compound & space group & case & theory & remark & result & measured \\
\hline
Mg$_{3}$Y$_{2}$In$_{3}$ & P-6m2, No. 187 & - & LDA & doubtful: it includes the strain energy of another functional's geometry & formation energy from the elements -0.07 eV/atom & - \\
Ge$_{2}$SiC & P3m1, No. 156 & - & PBE & - & cell volume per atom 18.3 Å^3/atom & - \\
Ge$_{5}$Si$_{9}$ & R3m, No. 160 & - & HSE03 & - & calculated bandgap 0.76 eV & - \\
disilicon dinitride oxide & Cmc2$_{1}$, No. 36 & -3% biaxial strain in (010), no Poisson relaxation & r2SCAN & without LO-TO splitting & highest Γ-point phonon frequency 1113 1/cm & - \\
TiSi$_{2}$O$_{6}$ & C222, No. 21 & - & PBEsol & - & maximum first-shell bond length around oxygen 1.803 Å & - \\
Ge$_{2}$Nb$_{3}$C$_{3}$Sn$_{2}$ & R3m, No. 160 & - & r2SCAN & doubtful: it includes the strain energy of another functional's geometry & formation energy from the elements 0.40 eV/atom & - \\
Si$_{8}$C$_{7}$Ge & Pm, No. 6 & -1.5% [010] uniaxial strain & PET-OMAD-S (machine-learned potential) & - & cell volume per atom 11.3 Å^3/atom & - \\
wurtzite cadmium selenide & P6$_{3}$mc, No. 186 & - & r2SCAN & - & second-order elastic constant C$_{13}$ 37.43 GPa; second-order elastic constant C$_{33}$ 83.18 GPa; second-order elastic constant C$_{44}$ 13.03 GPa; Voigt-Reuss-Hill Poisson ratio ν$_{VRH}$ 0.368; longitudinal wave speed c$_{L}$ in a polycrystal 3.614 km/s; aggregate shear-wave velocity V$_{S}$ 1.653 km/s & C13 39.3 GPa (hexagonal, single crystal, constant electric field), C33 83.55 GPa (hexagonal, single crystal, 298 K), C44 13.2 GPa (at room temperature, on a single crystal), Poisson's ratio 0.37, longitudinal speed of sound 3.86 km/s (300 K), transverse speed of sound 1.622 km/s (polycrystal, 295 K, ultrasonic pulse-echo) \\
BaAl$_{2}$HfO$_{6}$ & P4/mmm, No. 123 & - & PBEsol & - & formation energy from the elements -3.01 eV/atom & - \\
NiCu$_{4}$ & R-3m, No. 166 & - & PBEsol & - & a-axis length 2.496 Å; c 30.72 Å; ρ$_{calc}$ 9.408 g cm⁻³; avg. NN distance r$_{NN}$ 2.486 Å; shortest center-to-vertex distance in the Ni coordination polyhedron 2.479 Å; maximum first-shell bond length around nickel 2.496 Å & - \\
TaWCN & Pmm2, No. 25 & (001)-plane biaxial strain: +2% & PBEsol & - & a-axis length 2.905 Å; cell parameter along the b axis 2.979 Å; c 4.998 Å; ρ$_{calc}$ 15.01 g cm⁻³; avg. NN distance r$_{NN}$ 2.220 Å; shortest center-to-vertex distance in the Ta coordination polyhedron 2.228 Å & - \\
RuNiSi & F-43m, No. 216 & - & PBEsol & - & second-order elastic constant C$_{11}$ 224.8 GPa; second-order elastic constant C$_{12}$ 206.4 GPa; second-order elastic constant C$_{44}$ -3.52 GPa & - \\
wurtzite magnesium oxide & - & - & PBEsol & without LO-TO splitting & highest Γ-point phonon frequency 526 1/cm & MgO (rocksalt, Fm-3m): highest zone-centre phonon 396 cm⁻¹ (single crystal, 300 K, infrared spectroscopic ellipsometry) \\
full-Heusler TiNi$_{2}$In & - & (001)-plane biaxial strain: +0.75% & r2SCAN & - & density of states within about 0.2 eV of the Fermi energy 0.828 states/eV per atom; average v$_{F}$ 2.992 10⁵ m/s; energy difference ΔE with respect to the unstrained lattice 0.674 meV atom⁻¹; average in-plane normal stress (+ tensile, − compressive) 1.182 GPa & - \\
HfZrGeSnO$_{8}$ & I-4, No. 82 & - & PBEsol & without LO-TO splitting & highest Γ-point phonon frequency 738 1/cm & - \\
TaNb$_{2}$AsO$_{10}$ & Pm, No. 6 & - & HSE06 & - & calculated minimum direct energy gap 2.243 eV & - \\